DFT results

Q: What does r2SCAN+rVV10 give for In1 O8 Pa3 (space group No. 166)?
A: The modulus of rigidity is 45 GPa and the modulus of elasticity in tension is 118 GPa.

Q: What does DFT-r2SCAN give for Bi18 Cs2 N18 Zr27 (space group No. 187)?
A: The modulus of rigidity is 19 GPa and the modulus of elasticity in tension is 49 GPa.

Task: estimate the r2SCAN+rVV10 result for Al1 Ga2 In1 O6 (space group No. 33).
Answer: modulus of rigidity 78 GPa and modulus of elasticity in tension 206 GPa

Q: What does DFT-r2SCAN give for N2 Nb1 Y1 (space group No. 62)?
A: The modulus of rigidity is 135 GPa and the modulus of elasticity in tension is 337 GPa.

Task: estimate the r2SCAN+rVV10 result for Ba1 Se3 Te1 (space group No. 62).
Answer: modulus of rigidity 15 GPa and modulus of elasticity in tension 41 GPa

Task: estimate the r2SCAN+rVV10 result for Cd3 S1 Se2 (space group No. 71).
Answer: modulus of rigidity 37 GPa and modulus of elasticity in tension 96 GPa

Q: What does DFT-PBEsol give for C11b TaNi2?
A: The modulus of rigidity is 85 GPa and the modulus of elasticity in tension is 228 GPa.

In the lab, HfO2 (P21/c) shows a shear modulus of 109.2 GPa (powder, sonic resonance at room temperature) and a Young's modulus of 240 GPa (monoclinic, 298 K).
Task: estimate the DFT-r2SCAN result for m-HfO2.
Answer: modulus of rigidity 103 GPa and modulus of elasticity in tension 265 GPa

Q: What does DFT-PBEsol give for L12 MgPt3?
A: The modulus of rigidity is 92 GPa and the modulus of elasticity in tension is 242 GPa.

Q: What does r2SCAN+rVV10 give for As2 Cs1 S3 (space group No. 44)?
A: The modulus of rigidity is 3 GPa and the modulus of elasticity in tension is 7 GPa.

Q: What does r2SCAN+U give for O4 W1 Zn1 (space group No. 63)?
A: The modulus of rigidity is 38 GPa and the modulus of elasticity in tension is 95 GPa.

Task: estimate the DFT-r2SCAN result for C11 Sc4 Ti9 (space group No. 12).
Answer: modulus of rigidity 133 GPa and modulus of elasticity in tension 319 GPa

Q: What does DFT-r2SCAN give for K4 Pd3 S2 (space group No. 164)?
A: The modulus of rigidity is 14 GPa and the modulus of elasticity in tension is 36 GPa.

Task: estimate the r2SCAN+rVV10 result for CaMg2Cd6 (space group Immm).
Answer: modulus of rigidity 27 GPa and modulus of elasticity in tension 67 GPa

When Co3O4 (Fd-3m) is measured, the shear modulus is 83.7 GPa (polycrystal, 295 K, resonant ultrasound spectroscopy) and the Young's modulus is 219 GPa (polycrystal, 295 K, resonant ultrasound spectroscopy).
Task: estimate the r2SCAN+U result for cubic Co3O4.
Answer: modulus of rigidity 89 GPa and modulus of elasticity in tension 235 GPa

Task: estimate the DFT-r2SCAN result for Al1 Mg2 O5 Sc1 (space group No. 63).
Answer: modulus of rigidity 118 GPa and modulus of elasticity in tension 293 GPa